Simulation summary

PBEsol run on Al3B2P5 (space group R3m), Cd_Al (site 2 of 3), 1 of 9 replaced finished: substitution energy = 1.88 eV
HSE06 run on In4AgNi (space group P4/mmm), neutral V_In, 24 atoms per supercell, pure elements as reference (remark: doubtful: it includes the strain energy of another functional's geometry) finished: formation energy = 1.25 eV
HSE06 run on AgPd4O8 (space group C2/m), (110) surface, 15.6 Å slab finished: calculated band gap = 0.00 eV
PBEsol run on YNbSn (space group P4/nmm), (100) surface, 4.2 Å film finished: work function = 3.52 eV
PBEsol run on BaSiSe3 (space group C2/m), (001) surface, 21.3 Å slab finished: electron affinity = 2.75 eV
HSE12s run on Nb2Cu3O8 (space group P-1) (remark: not the ground state) finished: calculated widest gap near the Fermi level = 4.121 eV, calculated gap between filled and empty levels = 4.121 eV, largest spin moment on one atom = 0.829 μB; vs lab value: ordered moment = 0.89 μB (for Cu, the larger of two copper sites' moments, at 1.6 K, by neutron diffraction, on a powder); Nb2Cu3O8 (P-1): band gap = 2.5 eV (film, 145 nm, 295 K, UV-vis absorption edge)
WC run on Pd5Rh (space group Cmmm), (100) surface, 7.7 Å slab finished: calculated band gap = 0.00 eV
PBEsol run on orthorhombic BeSiN2, Nb_Si, 1 of 8 replaced finished: calculated widest gap near the Fermi level = 2.932 eV, calculated gap between filled and empty levels = 0.121 eV
OFR2 run on BiTl5Te4, (110)-oriented film, roughly 9 angstroms thick, using the ordered phase's crystallographic axes, outermost thallium atoms replaced by indium finished: ionization energy = 4.45 eV
r2SCAN+rVV10 run on MgPt2 (space group I41/amd), Pb substituting for Mg, 1 in 8 finished: density of states within about 0.4 eV of the Fermi level = 0.398 states/eV per atom
r²SCAN run on Al2O3 (space group Pbcn), Te substituting for Al, 1 in 16 finished: calculated widest gap near the Fermi level = 2.318 eV, calculated gap between filled and empty levels = 1.193 eV; vs lab value: undoped Al2O3 (phase not stated): band gap = 8.8 eV (direct)
PET-OMat-S (machine-learned potential) run on GaIn2Mg3Ca3 (space group P-62m) finished: bulk modulus = 36 GPa